DFT results

Formula  Space group  Case  expt.  Functional  Remark  Result
zinc tungsten oxide (ZnWO4)  P2/c  under uniaxial strain of +2% in the [010] direction, other dimensions fixed  -  DFT (PBE)  doubtful: the differences between the cells may be largely numerical noise or rounding  conduction-band effective mass 1.20 m0
chromium sesquioxide (Cr2O3)  R-3c  -  Cr2O3 (corundum, R-3c): smallest direct gap = 3.2 eV (film, 300 K, UV-Vis-IR absorption)  TASK  -  calculated minimum direct energy gap 2.276 eV
wurtzite beryllium telluride  P63mc  -  -  DFT-LDA  -  second-order elastic constant C33 146.7 GPa; second-order elastic constant C44 36.42 GPa
Hg5CdS6  Pm  -  -  DFT (r2SCAN)  doubtful: it includes the strain energy of another functional's geometry  ΔEf -0.3 eV atom⁻¹
TaSTe  R3m  -  -  PBE+D3(BJ)  -  V/N 22 Å³/atom
Pb2Cs2Cl3Br3  P4mm  under an applied pressure of 2 GPa  CsPbBr1.5Cl1.5 (alloy, Pnma) at ambient pressure: band gap = 2.72 eV  HSE06@PBE  -  calculated energy gap 2.6 eV
Ca2AsCl  P3m1  +3% biaxial strain in the (0001) plane  -  HSE06@PBE  -  calculated energy gap 2.5 eV
lead(IV) fluoride (PbF4)  I4/mmm  -  -  PBE+D3(BJ)  -  calculated energy gap 1.9 eV